Calculated properties

Al4SiGe3P4 [Cm, monoclinic], -1% equibiaxial strain in (001) by r2SCAN (remark: doubtful) -> mean high-frequency relative permittivity 9.555, directionally averaged long-wavelength refractive index 3.091
Rb2TeBr6 [I4/m, tetragonal] by PBEsol -> mean high-frequency relative permittivity 4.202, directionally averaged long-wavelength refractive index 2.050, birefringence Δn (ne − no) -0.014
Zn5STe4 [R3m] by MS-B86bl (remark: doubtful: it includes the strain energy of another functional's geometry) -> formation energy -0.4 eV atom⁻¹
Cd2Si2AsSb3 [C2] by PBEsol (remark: doubtful: the gap is so narrow that the bands may be inverted) -> average electron effective mass 0.03 m₀
Rb2GeCl5Br [I4mm] by PBEsol -> formation energy -1.4 eV atom⁻¹
Pd2LiSi [Fm-3m, cubic] by HISS -> atomic volume 13 Å³ per atom
orthorhombic MgSiN2 [Pna2_1, orthorhombic] by r2SCAN+D4 -> calculated minimum direct energy gap 5.304 eV [experiment: MgSiN2 (Pna21): smallest direct gap 6.35 eV (film, optical transmittance)]
ZnMg4O5 [R-3m, rhombohedral] by rigid-ion Morse (force field) -> atomic volume 9 Å³ per atom
AuAgN4Te2 [P-1, triclinic], uniaxial strain ε = +0.75% along [010] by rVV10 -> atomic volume 26 Å³ per atom
In2SrBa2As4 [C2/m, monoclinic] by r2SCAN -> formation energy -1.1 eV atom⁻¹
CdBe4Te5 [I-4m2] by PBEsol -> ΘD (elastic) 276.6 K
B3N2P [I-4m2, tetragonal] by GAM -> formation energy -0.2 eV atom⁻¹